Computed values

We ran DFT-r2SCAN on LiSrGaN2 (P-1) and found that its magnetic moment is 0.00 Bohr magnetons per atom.

When B13C4N13 (Cc) is calculated with DFT-HSE06, the calculated Eg^dir is 1.82 eV.

When GaAsS4 (I-4) is calculated with r2SCAN+rVV10, the E_form is -0.35 eV atom⁻¹.

When the Mg5O4Te (0 4 1) surface (Cmcm) is calculated with DFT-r2SCAN, the surface energy σ is 0.65 J/m².

When langbeinite-type Rb2Mg2W3O12 is calculated with DFT-HSE06, the calculated Eg^dir is 6.07 eV and the calculated band gap in the presence of spin-orbit coupling is 6.04 eV.

We ran DFT-r2SCAN on interstitial He in NaTaS2 (P63/mmc) and found that its binding energy Eb of one inserted He atom is -0.98 eV, its relaxation volume of one He interstitial is 6.0 Å3 and its total magnetic moment of the cell with one extra He atom relative to the pristine cell is 0.00 μ_B.

When BeZnGe2As4 (Pc) is calculated with DFT-HSE06, the calculated Eg^dir is 1.32 eV and the calculated band gap in the presence of spin-orbit coupling is 0.98 eV.

When Bi3O4(NO3)2 (P2) is calculated with optB86b-vdW, the mean atomic volume is 13.0 Å^3/atom.

When the CuSiP2 (1 1 2) surface (I-42d) is calculated with DFT-r2SCAN, the surface energy σ is 0.90 J/m².

We ran DFT-r2SCAN on Y5Ru3 (P4/mmm) and found that its mean atomic volume is 23.8 Å^3/atom.

We ran r2SCAN+U on LaBi7Fe6(BO3)14 (R-3) and found that its K0 is 127 GPa.

We ran DFT-HSE06 on Cu4Ga3AlTe8 (C2) and found that its calculated band gap is 1.47 eV. Measurements on CuAl0.25Ga0.75Te2 (alloy, I-42d) find a band gap of 1.34 eV (nanostructure).

We ran DFT-r2SCAN on the La4Hf3O12 (0 2 -1) surface (P-1) and found that its ionization potential (semilocal DFT) is 5.94 eV and its electron affinity (semilocal DFT) is 1.37 eV.

When the Mn2TaGa (3 3 1) surface (Fm-3m) is calculated with DFT-r2SCAN, the surface energy σ is 2.01 J/m².

We ran r2SCAN+rVV10 on Au2SiS3 (P-1) and found that its E_form is -0.34 eV atom⁻¹.

We ran DFT-r2SCAN on Sr2ZrSnO6 (P2_1/c) and found that its volumetric mass density is 5.89 g cm⁻³, its energy relative to the most stable decomposition products is -15 meV per atom and its cohesive energy Ec is 6.01 eV atom⁻¹.

When Bi3ScS6 (P2_1/c) is calculated with r2SCAN+rVV10, the magnetic moment is 0.00 Bohr magnetons per atom.

When CsRbIn2Sb2Te2 (P-1) is calculated with r2SCAN+rVV10, the shear modulus of elasticity is 8 GPa and the elastic modulus is 21 GPa.

We ran DFT-HSE06 on Li2SrMo6Se6S2 (P1) and found that its calculated band gap is 1.93 eV.

We ran DFT-r2SCAN on HgMnTeO6 (P-31c) and found that its magnetic moment is 0.00 Bohr magnetons per atom.

When BeZrTe (P-3m1) is calculated with r2SCAN+rVV10, the mean atomic volume is 21.0 Å^3/atom.

We ran DFT-r2SCAN on BaB4O7 (Pmn21) and found that its calculated Eg^dir is 7.92 eV.

When the LaZr3C2N2 (0001) surface (R-3m) is calculated with DFT-r2SCAN, the work function is 2.81 eV.

When Rb2Ba3Sr8Te12 (R-3m) is calculated with G0W0 with spin-orbit coupling, the calculated band gap is 2.79 eV.